Calculated properties

Within vdW-DF-cx, PdAg₂F₅ in C2/m, monoclinic is found to have a DOS within ~0.2 eV of E_F of 0.148 states/eV per atom.

LaAgOSe in P4/nmm, tetragonal was studied in LDA, where its ΔH_f equals -2.13 eV atom⁻¹.

TaMnSe₅ in P2₁/m, monoclinic (uniaxial ε_[010] = +1.5%, ε_⊥ = 0) was studied in r2SCAN+rVV10 (remark: not the ground state), where its magnetic moment per atom equals 0.55 Bohr magnetons per atom.

La₃Pt₂O₇ in I4/mmm, tetragonal (same cell size and shape as La₃Ni₂O₇) was studied in GGA-PBEsol, where its DOS within ~0.4 eV of E_F equals 0.145 states/eV per atom.

Nb₅Ag in Cmmm, orthorhombic (-0.8% [001] uniaxial strain) was studied in GGA-PBEsol, where its atomic volume equals 17.3 Å³/atom.

ilmenite CdTiO3 in R-3 was studied in PET-OMAD-S (machine-learned potential), where its atomic volume equals 11.7 Å³/atom. Experimentally, it has a volume of 11.85 Å³/atom (diffraction).

Within PET-MAD-S 1.6 (machine-learned potential), Ge₇Si₅ in Pm, monoclinic is found to have an atomic volume of 21.6 Å³/atom.

Sn₂Si₄C₃Ge₃ in Pmm2, orthorhombic ((010) biaxial strain, ε = -1%) was studied in r²SCAN, where its lattice constant a equals 3.615 Å, its unit cell dimension b equals 11.13 Å, its unit cell dimension c equals 5.066 Å, its ρ_calc equals 4.916 g/cm3, its avg. NN distance r_NN equals 2.111 Å and its min. Sn–1NN distance equals 2.229 Å.